Calculated properties

trigonal TaRuAgO$_6$ [P312] | optB88-vdW | net magnetization: 0.16 μB per atom
tetragonal CrCo$_2$Ni$_9$ [P4/mmm] | HSE06 | net magnetization: 1.20 μB per atom
orthorhombic NiFeCo$_6$ [Cmmm] | LDA | net magnetization: 1.53 μB per atom
tetragonal Ta$_2$MnPd$_9$ [I4/mmm], +1.2% uniaxial strain along [100] | r²SCAN (remark: not the ground state) | net magnetization: 0.42 μB per atom
trigonal ordered Hf$_{0.5}$Ti$_{0.5}$Fe$_2$ [P$\bar{3}$m1] | r²SCAN (remark: doubtful: two programs disagree under PBEsol) | net magnetization: 1.19 μB per atom
orthorhombic Ba$_2$Ti$_2$O$_5$ [Pmmm] | GGA-PBEsol | net magnetization: 0.05 μB per atom
KV2S2O [P4/mmm], +1.6% biaxial strain in the (001) plane | HSE06 | net magnetization: 0.00 μB per atom
cubic LaTi$_7$O$_{12}$ [Im$\bar{3}$], on the lattice of LaMn7O12 | r²SCAN | net magnetization: 0.34 μB per atom
rhombohedral CdMnTe$_2$ [R3m] | r²SCAN (remark: not the ground state) | net magnetization: 1.25 μB per atom
orthorhombic IrF$_4$ [Fdd2] | HSE12s | net magnetization: 0.20 μB per atom
tetragonal MgTaCo$_4$Ga$_2$ [P4/mmm], +2.25% uniaxial strain along [110] | GGA-PBEsol | net magnetization: 0.08 μB per atom
Ti2Ir2CoCuAl2 [P-4m2], spins 120° spiral | r²SCAN | net magnetization: 0.00 μB per atom
orthorhombic K$_2$CuC$_2$O$_6$ [Fdd2] | HISS | net magnetization: 0.09 μB per atom
tetragonal Y$_2$NiO$_4$ [I4/mmm], on the lattice of La2NiO4 | HSE06 | net magnetization: 0.00 μB per atom
Co4IrPtNi2Al8 [Fmm2] | LDA | net magnetization: 0.00 μB per atom
rhombohedral Hf$_3$Co$_4$Al [R$\bar{3}$m] | LAK | net magnetization: 0.38 μB per atom
triclinic CuV$_2$O$_6$ [P$\bar{1}$], +2% uniaxial strain along [001] | GGA-PBEsol | net magnetization: 0.11 μB per atom
Zr2ReTe6 [C2/m] | LDA (remark: doubtful) | net magnetization: 0.04 μB per atom
monoclinic Mn$_2$CoS$_2$O$_4$ [Cm], +1.6% uniaxial strain along [010] | rVV10 | net magnetization: 0.56 μB per atom
monoclinic Pt$_6$Mn$_5$Al [C2/m] | HSEsol (remark: not the ground state) | net magnetization: 1.89 μB per atom
tetragonal Mn$_3$Ir [I4/mmm], +2.4% biaxial strain in the (001) plane | SOGGA11 | net magnetization: 0.21 μB per atom
Ru3CoNi4 [P4/mmm] | LDA | net magnetization: 0.30 μB per atom
monoclinic Cu$_2$MnSiS$_3$Se [Cm], at 5 GPa | optPBE-vdW | net magnetization: 0.62 μB per atom
tetragonal ReRh$_5$Ni$_2$ [I4/mmm], at 8 GPa | GGA-PBEsol | net magnetization: 0.05 μB per atom
Mn5Ir [P4/mmm] | LDA (remark: doubtful) | net magnetization: 0.35 μB per atom
Ca2CrO4 [I4/mmm] | r²SCAN+rVV10 | net magnetization: 0.29 μB per atom
NpPd2Si2 [I4/mmm] | WC | net magnetization: 0.00 μB per atom
hexagonal PrPtPdAl [P6$_3$mc] | GGA-PBEsol | net magnetization: 0.56 μB per atom
monoclinic TiVPt$_2$Se$_8$ [P2/m], on the lattice of ZrVPt2Se8 | r²SCAN+rVV10 | net magnetization: 0.10 μB per atom
Pb2FeMoO6 [P4/mmm, tetragonal] | vdW-DF | net magnetization: 0.35 μB per atom
Ca2Ti2As2OCl2 [I4/mmm], -1.5% biaxial strain in the (001) plane | GGA-PBEsol | net magnetization: 0.00 μB per atom
hexagonal FeGe [P6/mmm], +1.6% uniaxial strain along [11-20] | rMS-RPBEl | net magnetization: 0.70 μB per atom; vs experimental value: unstrained FeGe (cubic B20, P213): saturation moment per atom 0.5 μB